Calculated properties

PBEsol run on EuZn2PAs (P3m1) finished: volume per atom = 19.8 Å^3/atom
PET-OMat-S (machine-learned potential) run on aluminium diboride (P6/mmm) finished: volume per atom = 8.6 Å^3/atom
GFN1-xTB (tight binding) run on Ga3AlP4 (Amm2) finished: volume per atom = 22.2 Å^3/atom
PBE+D3(BJ) run on Bi3SbS3Te3 (Pm) finished: volume per atom = 28.9 Å^3/atom
PBE run on Sr2NiMoO6 (I4/m) (remark: not the ground state) finished: volume per atom = 12.4 Å^3/atom [observed: volume 12.16 Å³/atom (diffraction)]
PBEsol run on MgZn2O3 (Cm) finished: volume per atom = 11.9 Å^3/atom
PET-MAD-S 1.6+D3(BJ) (machine-learned potential) run on Ba2LaNbO6 (C2/m) finished: volume per atom = 16.0 Å^3/atom [observed: volume 16.10 Å³/atom (diffraction)]
PET-OMat-S (machine-learned potential) run on CuAu-I-type GaSb0.5As0.5 finished: volume per atom = 26.9 Å^3/atom